First-principles data

According to HSE, MnFe₃P₄O₁₆ in No. 6 has a computed energy gap of 2.90 eV.
According to r²SCAN, La2Mg4RuIr in Amm2 (remark: metallic, and in good metals electrons carry most of the heat) has a K/G of 2.59, a compressional wave velocity of 3.75 km/s, a shear wave velocity of 1.89 km/s, a Debye sound velocity v_D of 2.12 km/s, a Θ_D of 222 K and a glass limit of κ_lat of 0.52 W m-1 K-1.
At the HSE level, hexagonal ytterbium manganite in No. 185 shows a computed energy gap of 2.61 eV. In the lab, it shows an optical gap of 1.35 eV (powder, absorption edge).
At the r²SCAN level, TaPd3Zn2 in P4/mmm shows a density of electronic states at ε_F of 0.37 per eV per atom.
According to r2SCAN+rVV10, CsReBrCl3 in Ama2 has a 5p orbital population per Cs atom (occupied states) of 6.0, a Cs 5p-band center vs. VBM (occupied states) of -7.08 eV, a 5d orbital population per Re atom (occupied states) of 5.3, a Re 5d-band center vs. VBM (occupied states) of -3.10 eV, a 4p orbital population per Br atom (occupied states) of 5.2 and a Br 4p-band center vs. VBM (occupied states) of -3.16 eV.
At the r2SCAN+rVV10 level, PdKPS₄ in No. 136 shows a distance to the convex hull of 8 meV atom⁻¹, a cohesive energy E_c of 3.75 eV per atom and a D_calc of 2.65 g/cm3.
According to r2SCAN + spin-orbit coupling, SrBaNBr in No. 160 has a valence-band spin splitting of 48 meV and a CB spin splitting of 0.00 meV.
At the r²SCAN level, Ba3CrN3 in Cmcm shows a 5p orbital population per Ba atom (occupied states) of 5.9, a Ba 5p-band center vs. E_F (occupied states) of -14.13 eV, a 3d orbital population per Cr atom (occupied states) of 4.5, a Cr 3d-band center vs. E_F (occupied states) of -3.47 eV, a 2p orbital population per N atom (occupied states) of 4.3 and a N 2p-band center vs. E_F (occupied states) of -3.64 eV.
At the r2SCAN+rVV10 shifted to the HSE06 gap level, Pb₂TlLiBr₆ in No. 146 shows a refractive index for 589 nm light polarised normal to the c axis of 2.26 and a refractive index along the c axis at 589 nm of 2.24.
At the r²SCAN level, Mg2Pd8Al in C2/m shows an ω_p of 4.30 eV, a v_F,rms of 6.08 ×10⁵ m/s, a ρ_0 × λ of 17.5 ×10⁻¹⁶ Ω m², a min. plasma freq. of 3.40 eV, a max. plasma freq. of 4.89 eV and a ρ × λ (best axis) of 14.4 ×10⁻¹⁶ Ω m².
At the r2SCAN+rVV10 level, FrHS₃ in No. 4 shows a 1s orbital population per H atom (occupied states) of 0.6, a H 1s-band center vs. VBM (occupied states) of -6.33 eV, a 3p orbital population per S atom (occupied states) of 4.4 and a S 3p-band center vs. VBM (occupied states) of -3.31 eV.
According to r²SCAN, Ga₂ZnRhSc₄ in No. 166 has a N_3d(E_F) of Sc in states/(eV·Sc atom) of 0.60, a N_4d(E_F) of Rh in states/(eV·Rh atom) of 0.56, a N_3d(E_F) of Zn in states/(eV·Zn atom) of 0.013, a N_4s(E_F) of Ga in states/(eV·Ga atom) of 0.030 and a N_4p(E_F) of Ga in states/(eV·Ga atom) of 0.26.
According to r2SCAN+rVV10, AlZnSr₃ in No. 63 has a real part of the dielectric function at 633 nm of -7.4 and an imaginary part of the relative permittivity at 633 nm of 9.4.
According to r²SCAN, Ag₂MgBa in No. 166 has a Mg–Ag nearest-neighbor distance of 2.83 Å and a Ba–Ag nearest-neighbor distance of 3.34 Å.
At the HSE level, CdVI4 in C2/m shows a maximum absolute site-projected moment within V spheres of 2.70 μB.
According to r²SCAN, AlIn₄Ag₃Ba₂ in No. 115 has a real part of the dielectric function at 633 nm of -9.7 and an imaginary part of the relative permittivity at 633 nm of 14.